First-principles data

1. As1 Ca4 Cs4 P1 Sb2 (space group No. 107): PBEsol conduction-band effective mass 0.23 m0
2. CrAlF6 (space group P-31c), neutral Cr vacancy, 48-atom cell, from the pure elements: r2SCAN+rVV10 formation energy E_f 13.89 eV
3. Ti3RhZn2 (space group P4mm), Hg substituting for Zn (next to 1 Rh, 9 Ti and 4 Zn), 1 in 8: r2SCAN+SOC (remark: doubtful: it includes the strain energy of another functional's geometry) substitution energy 0.24 eV
4. As4 S1 Sc6 Se1 (space group No. 5): r2SCAN+rVV10 calculated energy gap 0.00 eV
5. GdAlO₃ perovskite, (1 0 0) slab, 8.0 Å film: HSE12s CBM depth below vacuum 2.45 eV
6. C15 TaCr₂, Pb-on-Cr substitution (Pb_{Cr}), 1 in 16: PBEsol substitution energy 2.33 eV
7. TiTaNb2Co8 (space group P-4m2), neutral Ta-on-Nb antisite, 24-atom cell: r2SCAN mean density of states in a window of roughly ±0.4 eV centred on EF 1.085 states/eV per atom, spin polarisation near the Fermi level 1.18 %, total spin moment ms of the cell 23.4 Bohr magnetons, largest on-site spin moment 1.571 Bohr magnetons
8. Hg3 Mg1 Se1 Te3 (space group No. 160), (112̄0) slab, 9.1 Å film: HSE06 calculated minimum direct band gap 1.643 eV
9. La2Se2HF (space group P-6m2), Ti substituting for La (next to 3 H), 1 in 8: r2SCAN (remark: doubtful) largest on-site spin moment 0.716 Bohr magnetons
10. Al1 Ga1 Se1 Te1 (space group No. 156), neutral Se-on-Ga antisite (Se_{Ga}) (next to 1 Al and 3 Te), 48-atom cell: r2SCAN+D4 calculated largest spacing between adjacent energy levels near the Fermi level 0.308 eV, calculated ε(lowest unoccupied) − ε(highest occupied) 0.124 eV
11. rock-salt TiN (space group Fm-3m), Na substituting for Ti, 1 in 27: PET-OMat-S (machine-learned potential) substitution energy 3.12 eV
12. Mg8Rh2Au (space group P-1), neutral N interstitial, 33-atom cell, from the pure elements: PET-OMat-S (machine-learned potential) formation energy E_f -0.23 eV
13. CuInSn2 (space group P4/mmm), (110) surface, 9.1 Å film: r2SCAN+SOC specific surface energy 0.32 J m⁻²
14. Ba1 F1 Ga1 Sb1 (space group No. 129), (1 0 0) slab, 9.6 Å film: r2SCAN+D3(BJ)-ATM+SOC ionization potential (IP) 3.48 eV
15. V4 W3 (space group No. 139), neutral missing W atom (Va_{W}) (14-fold site), 35-atom cell: r2SCAN mean density of states in a window of roughly ±0.4 eV centred on EF 1.076 states/eV per atom
16. Sc2 Se1 (space group No. 194), (101̄1) slab, 8.9 Å film: SOGGA (remark: doubtful: it includes the strain energy of another functional's geometry) specific surface energy 1.06 J m⁻²
17. C2 Mn1 O6 (space group No. 148): rVV10 volume per atom 10.4 A^3/atom [lab value: C2 Mn1 O6 (C2/c): volume 14.68 Å³/atom (diffraction)]
18. Lu1 O4 V1, (001)-cut slab, about 8 Å thick (on the ordered crystal's own axes), with S for the outermost O: HLE16 CBM depth below vacuum 7.55 eV
19. Ga3 Hf3 Ni1 Rh2 (space group No. 189), (101̄0) slab, 12.3 Å film: PBEsol specific surface energy 2.27 J m⁻²
20. Au2 Nb1 (space group No. 139): HSE06 (remark: doubtful) mean density of states in a window of roughly ±0.2 eV centred on EF 0.548 states/eV per atom, average vF 7.236 10⁵ m/s
21. Cd1 Ge1 In2 N4 (space group No. 121), neutral missing Cd atom (v_{Cd}), 32-atom cell: HSE06 calculated largest spacing between adjacent energy levels near the Fermi level 1.252 eV, calculated ε(lowest unoccupied) − ε(highest occupied) 1.252 eV, total spin moment ms of the cell 2 Bohr magnetons, largest on-site spin moment 0.381 Bohr magnetons
22. Ca1 Ir1 Sn1 (space group No. 189), (101̄0) slab, 12.4 Å film: r2SCAN mean NN distance 2.754 angstrom, slab thickness between the outermost nuclei 11.21 angstrom, separation of the closest pair of atoms 2.594 angstrom
23. Al5 Ni2 Pt2 Ru1 (space group No. 99): PET-OMat-S (machine-learned potential) volume per atom 13.4 A^3/atom
24. Ge1 O6 Pd2, neutral missing O atom (v_{O}) (next to 3 Pd) in a sheet, 27-atom cell: HISS (remark: doubtful) CBM depth below vacuum 7.15 eV
25. Ti4Ge2AlPb (space group P2/m): PBEsol volume per atom 18.4 A^3/atom
26. monoclinic Ba₂BiTaO₆, Ru-on-Bi substitution (Ru_{Bi}), 1 in 4: BLYP calculated ε(lowest unoccupied) − ε(highest occupied) 0.000 eV
27. Al1 As4 Ga3 (space group No. 156), neutral As-on-Ga antisite (As_{Ga}) (site 2 of 6), 48-atom cell, from the pure elements: OFR2 (remark: doubtful: it includes the strain energy of another functional's geometry) formation energy E_f 2.14 eV
28. Si3 Ti2 (space group No. 194), neutral missing Si atom (v_{Si}) (7-fold site), 40-atom cell, Si-rich: mBEEF (remark: doubtful: it includes the strain energy of another functional's geometry) formation energy E_f 2.25 eV
29. Al5 Mn2 Sc1 (space group No. 139), (1 0 0) slab, 7.8 Å film: PBEsol magnetic moment per atom 0.69 μB per atom
30. Cd4 Cs1 P3 (space group No. 123), neutral missing P atom (v_{P}) (4-fold site), 32-atom cell, from the pure elements: TM (remark: doubtful: it includes the strain energy of another functional's geometry) formation energy E_f 1.64 eV
31. Pd1 Se3 Sn1 (space group No. 12), Ga-on-Pd substitution (Ga_{Pd}), 1 in 6: HSE06 (remark: doubtful: it includes the strain energy of another functional's geometry) substitution energy 0.84 eV
32. La1 Ni4 Zn2 (space group No. 139), (1 0 1) slab, 11.7 Å film: r2SCAN mean density of states in a window of roughly ±0.2 eV centred on EF 0.635 states/eV per atom